Computed values

DFT-PBE predicts that MnTiO3 (R3c) has a computed minimum direct energy gap of 1.052 eV. DFT-PBEsol predicts that BaLiP (No. 189) (biaxially strained by +2.4% in the (0001) plane, cell otherwise fixed) (remark: without LO-TO splitting) has a top zone-centre optical mode of 275 cm-1. As measured, B2Hf (P6/mmm) has a volume of 9.90 Å³/atom (diffraction). WC predicts that AlB2-type B2Hf has an average volume per atom of 9.8 Å³/atom. DFT (r2SCAN) predicts that Pt2Si (No. 194) (at 20 GPa) has a DOS near E_F (about ±0.2 eV) of 0.404 states/eV per atom.